crystal, space group, case, theory, remark, result, experimental value
Bi2Mg2AsP, C2, -, r2SCAN, -, hole effective mass (harmonic mean over directions) 0.198 m_e, -
CuNiRuTa, Pmmm, -, MACE-MPA-0 (machine-learned potential), -, cell volume per atom 13.5 Å3/atom, -
Ga2AgLiTe4, I-4, -, SG4, -, effective mass of electrons 0.12 m_e, -
Pb4MgSe2Te3, R3m, -, PBEsol, -, cell volume per atom 39.3 Å3/atom, -
B20 RuGe, P213, under biaxial strain of +0.75% in the (111) plane, PET-OMat-S (machine-learned potential), -, orientation-averaged phonon thermal conductivity at 300 K 4.532 W/m-K; lattice contribution to the thermal conductivity normal to the c axis at 300 K 4.517 W/m-K; c-axis phonon thermal conductivity κph at T = 300 K 4.561 W/m-K; average κL at 300 K (isotopically pure) 4.619 W/m-K, -
ZnTe, -, external pressure of 6 GPa, PET-OMat-S (machine-learned potential), -, cell volume per atom 26.5 Å3/atom, ZnTe (F-43m) at ambient pressure: volume = 28.22 Å³/atom (diffraction)
CuNiSb2, P-3m1, "ε_biax = +2% in the (11-20) plane, all other strains zero", HSEsol, -, theoretical Eg 0.00 eV, -
W2VZr, P4/mmm, -, SevenNet-l3i5 (machine-learned potential), doubtful: it relaxed to a cell whose proportions differ from the given one's by over 8%, G_Hill 38.72 GPa; E_Hill 108.7 GPa; stiffness matrix element C11 249.9 GPa; stiffness matrix element C12 176.9 GPa; stiffness matrix element C13 172.0 GPa; stiffness matrix element C33 190.0 GPa, -
MgPb2N6C6O6, R-3, cell parameters taken from Ba2MgN6C6O6, r2SCAN, -, wavenumber of the lowest-lying optical phonon at the Brillouin zone centre (negative if imaginary) 34.38 cm-1, -
Zn4ScCa, Pmmm, under biaxial strain of -2% in the (001) plane, HSE06, -, density of electronic states g(E) within roughly 0.2 eV on either side of the Fermi level 0.402 states/eV per atom; energy relative to the unstrained structure 6.135 meV/atom; average in-plane stress (tensile positive) -2.667 GPa, -
V2N, Pnnm, -, PBEsol, -, cell volume per atom 10.1 Å3/atom, -
GaAuCuBO4, I-4, -, r2SCAN+D4, -, cell volume per atom 10.5 Å3/atom, -
PdRb2S2, Immm, -, PET-OMat-S+D3(BJ) (machine-learned potential), -, G_Hill 18.86 GPa; E_Hill 48.15 GPa; Poisson's ratio (Voigt–Reuss–Hill average) 0.277; longitudinal wave velocity of the polycrystalline aggregate 3.725 km s⁻¹; transverse elastic wave velocity in the polycrystal 2.070 km s⁻¹; ΘD (elastic) 232.4 K, -
Sn2PbBeTe4, P2/m, -, PBEsol, -, bulk modulus B 49 GPa, -
NiCoPdPt, Imma, -, LDA, doubtful: it includes the strain energy of another functional's geometry, E_f 0.05 eV/atom, -
Ba2YAlO5, Imma, -, MACE-MPA-0 (machine-learned potential), without LO-TO splitting, maximum zone-center phonon frequency (no LO-TO splitting) 741 cm-1, -